DFT results

- ordered Ga0.5Al0.5P [P-4m2]: LDA volume per atom 19.9 Å3/atom
- lithium oxybromide antiperovskite: PBEsol volume per atom 12.2 Å3/atom; vs experiment: volume 13.35 Å³/atom (diffraction)
- Sc2SSe2 [R-3m]: rVV10 volume per atom 23.3 Å3/atom
- Ra3Sr3Se2O4 [P-1]: r2SCAN volume per atom 27.5 Å3/atom
- ordered Zn0.75Cd0.25S [Pm-3m]: SevenNet-0 (machine-learned potential) volume per atom 17.9 Å3/atom
- NbRuCo2 intermetallic [P4/mmm]: LDA volume per atom 12.2 Å3/atom
- Ba2ZrSnO6 [Fm-3m]: r2SCAN+SOC volume per atom 14.5 Å3/atom
- platinum silicide [P4/nmm]: TM volume per atom 14.2 Å3/atom; vs experiment: PtSi (Pnma): volume 14.95 Å³/atom (diffraction)
- ordered Ba0.5Ca0.5Si2 [C2221]: PBEsol volume per atom 22.8 Å3/atom
- sodium lithium gold fluoride NaLiAu2F8 [C2/m]: PBEsol volume per atom 14.4 Å3/atom
- ordered CoGa0.25Al0.75 [Pmmm]: HSE06 volume per atom 11.2 Å3/atom
- SnB2TiS6 [R-3]: HSE06 volume per atom 20.3 Å3/atom
- Cs3BrI2 [P-3m1]: HSE06 volume per atom 56.2 Å3/atom
- CaLa2ZrO6 [R-3]: SG4 volume per atom 14.7 Å3/atom
- LiInGe2O6 [R3]: SevenNet-0 (machine-learned potential) volume per atom 10.2 Å3/atom
- Ti2NbV2Fe [C2/m], -1.5% biaxial strain in the (100) plane: HSE06 volume per atom 14.6 Å3/atom
- gamma-germanium(IV) nitride [Fd-3m]: r2SCAN+D3(BJ)-ATM volume per atom 9.8 Å3/atom
- InAl3N4 [Pmm2]: LDA volume per atom 11.3 Å3/atom
- SrPbSO6 [P312]: SevenNet-l3i5+D3(BJ) (machine-learned potential) volume per atom 13.5 Å3/atom
- GeSi5 [I-4m2], at 1 GPa: PET-OMat-S (machine-learned potential) volume per atom 20.6 Å3/atom
- Pd2Au3In3 intermetallic [P-62m]: PET-OMat-S (machine-learned potential) volume per atom 19.1 Å3/atom
- ordered Ge0.5Si0.5O2 [P2221]: MS1 volume per atom 15.5 Å3/atom
- Hg3STe2 [Cmc21]: r2SCAN volume per atom 32.1 Å3/atom
- strontium magnesium copper silicide SrMgCuSi2 [I-4m2]: HSE06 volume per atom 19.9 Å3/atom
- ScAu2Sn intermetallic [P4/mmm]: HISS+SOC volume per atom 19.4 Å3/atom
- NaSrAt3 [P63/mmc], at 3 GPa: r2SCAN+D3(BJ)-ATM volume per atom 43.3 Å3/atom
- hafnium germanide HfGe [Cmcm]: AM05 volume per atom 17.7 Å3/atom
- Cd2ZnS2Te [I-4m2]: Stillinger-Weber (force field) volume per atom 25.6 Å3/atom
- MoSbAs [Cmc21]: HISS volume per atom 18.8 Å3/atom
- A15 V3Ge, -2.4% uniaxial deformation along [110]: r2SCAN+rVV10 volume per atom 13.1 Å3/atom; vs experiment: unstrained V3Ge (Pm-3n): volume 13.55 Å³/atom (diffraction)
- Fe3Ni3Zn2C2 [Fmmm]: PBEsol volume per atom 10.3 Å3/atom
- LiBSe2 [I-42d], at 3 GPa: r2SCAN volume per atom 17.0 Å3/atom